ordered Cd₀.₅Zn₀.₅Se₀.₅Te₀.₅ [P3m1] | PBEsol | cell volume per atom: 28.1 Å3/atom
NaBiH₆ [R3̄], -1.5% (0001) biaxial strain | PBE (remark: doubtful) | cell volume per atom: 13.7 Å3/atom
Si2CGe [P-4m2], -2% biaxial strain in the (001) plane | r2SCAN | cell volume per atom: 14.7 Å3/atom
orthorhombic cesium lead bromide | PBEsol | cell volume per atom: 36.7 Å3/atom [experiment: volume = 39.66 Å³/atom (293 K, diffraction)]
monoclinic Nb₆C₅ | PET-OMat-S (machine-learned potential) | cell volume per atom: 12.4 Å3/atom [experiment: volume = 12.00 Å³/atom (diffraction)]
magnesium oxide [Fm3̄m], +4.5% (111) biaxial strain | LAK | cell volume per atom: 10.0 Å3/atom [experiment: unstrained MgO (Fm-3m): volume = 9.35 Å³/atom (300 K, diffraction)]
fcc palladium, -1% (110) biaxial strain | PET-OMAD-S (machine-learned potential) | cell volume per atom: 14.4 Å3/atom [experiment: unstrained Pd (Fm-3m): volume = 14.71 Å³/atom (diffraction)]
K₆SbPTe₈ [Amm2] | PET-OMat-S (machine-learned potential) | cell volume per atom: 39.7 Å3/atom